We ran vdW-DF-C09 on HfZrSi4(100) surface [Pmma] (5.5 Å thick film) and found that its E_vac − E_F is 4.22 eV.
We ran GGA-PBE on Sc2Pt3Si2(010) surface [Pbam] (13.1 Å thick film) and found that its E_vac − E_F is 3.65 eV.
We ran GGA-PBEsol on the (110) surface of InGaSe2 [P4/mmm] (11.3 Å film) and found that its E_vac − E_F is 4.40 eV.
When the (100) surface of RuNi3 [Pmmn] (8.2 Å film) is calculated with LDA, the E_vac − E_F is 5.49 eV.
We ran PBE+D3(BJ) on a 2D sheet of PdTa2S3Se3 [Cm] (1-layer-thick film) (remark: doubtful) and found that its E_vac − E_F is 5.32 eV.
We ran r²SCAN on the (100) surface of SrAuSi3 [I4mm] (8.8 Å film) and found that its E_vac − E_F is 3.73 eV.
We ran GGA-PBE on PtCu2(11-20) surface [P-3m1] (5.4 Å thick film) and found that its E_vac − E_F is 4.70 eV.
When a 2D sheet of PtTe [R-3m] (1-layer-thick film) is calculated with rev-vdW-DF2, the E_vac − E_F is 4.84 eV.
When the (100) surface of Ru5Ni [Pmn21] (5.4 Å film) is calculated with r2SCAN+rVV10, the E_vac − E_F is 4.60 eV.
We ran GGA-PBE on the (100) surface of FeNiB2 [Pmn21] (6.1 Å film) (remark: doubtful) and found that its E_vac − E_F is 5.07 eV.
We ran GGA-PBEsol on In2AlP2Sb(010) surface [Imm2] (6.3 Å thick film) and found that its E_vac − E_F is 4.64 eV.
We ran GGA-PBE on Cu3Au-type TiPt3(111) surface (13.5 Å thick film) and found that its E_vac − E_F is 5.20 eV. In experiments on it, the work function is 5.02 eV (single crystal, (111) face, ultraviolet photoelectron spectroscopy).
We ran r2SCAN+rVV10 on fcc elemental silver(111) surface (12.0 Å thick film) and found that its E_vac − E_F is 4.48 eV. When it is measured, the work function is 4.5 eV (single crystal, (111) face, 298 K, UPS secondary electron cutoff).
We ran GGA-PBE on Fe3Pd(010) surface [Cmmm] (6.3 Å thick film) and found that its E_vac − E_F is 4.80 eV.
We ran r2SCAN+rVV10 on Si at the Sb position (5-fold site) in a sheet of BiSbTe3 (1 out of 6) (remark: doubtful) and found that its E_vac − E_F is 4.25 eV.
When the (110) surface of Fe3Al [Fm-3m] (8.1 Å film) is calculated with GGA-PBE, the E_vac − E_F is 4.70 eV.